HfS2 (space group R-3m), at 1.5 GPa
functional: PET-OMat-S+D3(BJ) (machine-learned potential)
wavenumber of the lowest-lying optical phonon at the Brillouin zone centre (negative if imaginary): 147.9 cm^-1

Zr2MoSi6 (space group C222)
functional: LDA
calculated VBM–CBM gap: 0.0 eV

Sr4GeS5 (space group I4/mmm)
functional: PET-OMAD-S (machine-learned potential)
remark: without LO-TO splitting
ω_max(Γ): 304 cm^-1

Co2FeAl (space group Fm-3m), -3.6% uniaxial strain along [001]
functional: HSE06
magnetic moment per atom: 1.3 μB/atom
measured: unstrained Co2FeAl (Fm-3m): saturation moment per atom 1.35 μB (polycrystal, 4.2 K, SQUID magnetometry)